Computed values

Crystal & Symmetry & Case & Method & Calculated bandgap energy [eV] & experiment \\
\hline
cubic SnCuNi$_2$ & Fm$\bar{3}$m, no. 225 & -3% biaxial strain in the (111) plane, other dimensions held & HSE06 hybrid DFT & 0.0 & - \\
rhombohedral Al$_6$InSb$_7$ & R3, no. 146 & - & HSEsol & 1.7 & - \\
monoclinic Hg$_3$CdGe$_2$Si$_2$P$_8$ & C2, no. 5 & on the lattice of CdHg3Sn2Si2P8 & optB86b-vdW & 0.0 & - \\
orthorhombic Cd$_2$Zn$_2$SSe$_2$Te & Amm2, no. 38 & - & B1WC & 1.3 & - \\
monoclinic Li$_4$La$_4$SiGe$_3$ & C2, no. 5 & on the lattice of La4Zn4SiGe3 & HSE06 hybrid DFT & 0.0 & - \\
Y2TiMoCSi2 & P1 & - & PBEsol+DMFT & 0.0 & - \\
cubic ScF$_3$ & Pm$\bar{3}$m, no. 221 & -1% uniaxial strain along [110] & HSE06 hybrid DFT & 8.8 & - \\
Ti3Sn & Pm-3m & +1.2% biaxial strain in the (110) plane & HSE06 hybrid DFT & 0.0 & - \\
tetragonal AgCo$_6$Ni & P4/mmm, no. 123 & at 9 GPa & HSE06 hybrid DFT & 0.0 & - \\
orthorhombic Co$_3$Ta & Pmmn, no. 59 & - & HSE06 hybrid DFT & 0.0 & - \\
V4ZnC2As & P-6m2 & - & HSE12s & 0.0 & - \\
tetragonal CrMo$_2$NbN$_2$ & P4mm, no. 99 & - & DFT (PBEsol) & 0.0 & - \\
orthorhombic B$_4$BiAsSb$_2$ & Amm2, no. 38 & +1.6% biaxial strain in the (001) plane, other dimensions held & evGW0@r2SCAN & 0.9 & - \\
rhombohedral FeBiO$_3$ & R3c, no. 161 & -1% biaxial strain in the (11-20) plane & HISS & 4.2 & - \\
SrPdS & I41md & - & PBEsol0 & 1.6 & - \\
double perovskite ZnUBa$_2$O$_6$ & - & +3% biaxial strain in the (001) plane & HSE06 hybrid DFT & 3.5 & - \\
monoclinic Na$_2$H$_2$Te & C2/c, no. 15 & - & HSE06 hybrid DFT & 3.7 & - \\
triclinic C$_4$Br$_4$S$_3$ & P$\bar{1}$, no. 2 & - & PBEsol+D3(BJ) & 0.9 & - \\
orthorhombic MgPb$_3$S$_4$ & Cmmm, no. 65 & - & DFT-LDA & 0.2 & - \\
Ga3NAs2 & P3m1 & - & HSE06 hybrid DFT & 0.0 & - \\
trigonal Nb$_2$TiPtS$_8$ & P3m1, no. 156 & - & SG4 & 0.0 & - \\
CdZn2HgSe3Te & Cm & Cm order with 50% unlike pairs & HSE06 hybrid DFT & 1.1 & - \\
trigonal Ti$_2$N$_2$Se & P$\bar{3}$m1, no. 164 & on the lattice of Ti2N2S & DFT-LDA & 0.0 & - \\
C4H9NO4Se & Pc & at 3 GPa & HISS & 5.6 & - \\
cubic CO$_2$ & Pa$\bar{3}$, no. 205 & at 3 GPa & evGW0@PBEsol & 11.1 & - \\
orthorhombic NiBa$_4$SbO$_8$ & Cmmm, no. 65 & - & B3PW91 & 2.0 & - \\
Zr3CN2 & P-6m2 & - & DFT (PBEsol) & 0.0 & - \\
tetragonal BiBa$_2$H & P4/nmm, no. 129 & - & HSE06 hybrid DFT & 1.2 & - \\
monoclinic MnTiTe$_4$ & C2/m, no. 12 & - & HSE06 hybrid DFT & 0.0 & - \\
orthorhombic Sn$_3$Pb$_3$Cd$_2$S$_8$ & Pmm2, no. 25 & +1.5% uniaxial strain along [100], other dimensions held & HSE06 hybrid DFT & 0.3 & - \\
chalcopyrite GaAgS$_2$ & I$\bar{4}$2d, no. 122 & +2% uniaxial strain along [100] & r2SCAN meta-GGA & 1.5 & unstrained GaAgS2 (I-42d): band gap 2.73 eV \\
rhombohedral AlCuS$_2$ & R$\bar{3}$m, no. 166 & - & HSE06 hybrid DFT & 2.5 & AlCuS2 (I-42d): band gap 3.45 eV \\